PBE gives Li2NiW2O8 (space group P-1, No. 2) a lattice constant a of 4.955 Å, a lattice constant b of 5.633 Å and a lattice constant c of 5.885 Å. Experiment gives Li2NiW2O8 (P-1) a = 4.903, b = 5.597, c = 5.836 Å (powder XRD, on the paper's own axes).
PBEsol gives a zinc-blende AlAs(110) slab (12.2-Å-thick slab) an ionization energy of 5.33 eV. Measurements on AlAs (F-43m) find an ionisation energy of 6 eV.
r²SCAN+rVV10 gives a neutral O interstitial in HfTa4C5 (space group C2/m) (30-atom cell, from the pure elements) (remark: doubtful: it includes the strain energy of another functional's geometry) a defect formation energy of 1.97 eV.
PET-OMat-S (machine-learned potential) predicts that Pb4S2SeTe (space group C2/m) (remark: without LO-TO splitting) has a top optical phonon of 175 cm-1.
PBEsol predicts that LaSi2TaO8 (space group I-4m2, No. 119) has a lowest optical phonon at the zone centre (negative if imaginary) of 86.95 cm⁻¹ and a mean electronic relative permittivity of 4.292.
optB88-vdW predicts that KIn2Ga2 (space group I4/mmm, No. 139) has a density of states within about 0.4 eV of the Fermi level of 0.305 states/eV per atom.
HSE06@PBE predicts that a hexagonal GeO2(0001) slab (7.6-Å-thick slab) has an electron affinity of 5.08 eV.
PBE predicts that Na6AuCuO4 (space group Cmmm) has a lattice constant a of 13.47 Å, a lattice constant b of 13.86 Å, a lattice constant c of 4.628 Å, a density of 3.556 g/cm³, a mean distance to the nearest neighbour of 2.118 Å and a mean distance from Cu to its 2 nearest neighbours of 1.810 Å.
PBEsol gives a CoNiSi4(10-10) slab (space group R-3m, No. 166) (5.4-Å-thick slab) a mean distance to the nearest neighbour of 2.267 Å, a distance between the film's outermost nuclei of 4.274 Å and a shortest distance between two atoms of 2.221 Å.
MACE-MPA-0 (machine-learned potential) gives a SrAs2O6(11-20) slab (space group P-31m, No. 162) (7.4-Å-thick slab) a surface energy of 0.87 J/m2.
r2SCAN gives a TaWN2(11-20) slab (space group P-6m2, No. 187) (4.3-Å-thick slab) a surface energy of 2.69 J/m2.
r2SCAN predicts that Ta_Nb in NbWC (space group P4/nmm, No. 129) (1 out of 8) has a density of states within about 0.4 eV of the Fermi level of 0.478 states/eV per atom.